Bi4Ga4CdPd (space group C222), at 4.5 gigapascals by PBEsol -> V/N 23.0 A^3/atom
gallium monophosphide by TPSS -> V/N 20.6 A^3/atom [measured: volume = 20.24 Å³/atom (diffraction)]
Au4NF (space group P-43m), at 10 gigapascals by PET-MAD-S 1.6 (machine-learned potential) -> V/N 17.0 A^3/atom
W3Ta2Ge5Si5 (space group Cm) by PET-OMAD-S (machine-learned potential) -> V/N 14.5 A^3/atom
Bi2Zn2MnO8 (space group P21/c) by PBE+U -> V/N 14.4 A^3/atom
AlGaIn2N4 (space group Cm) by GFN1-xTB (tight binding) -> V/N 14.8 A^3/atom
Al2GaN3 (space group C222), at 7.5 gigapascals by r2SCAN -> V/N 10.4 A^3/atom
InGaPSb (space group Pmm2) by PBEsol+D3(BJ) -> V/N 26.1 A^3/atom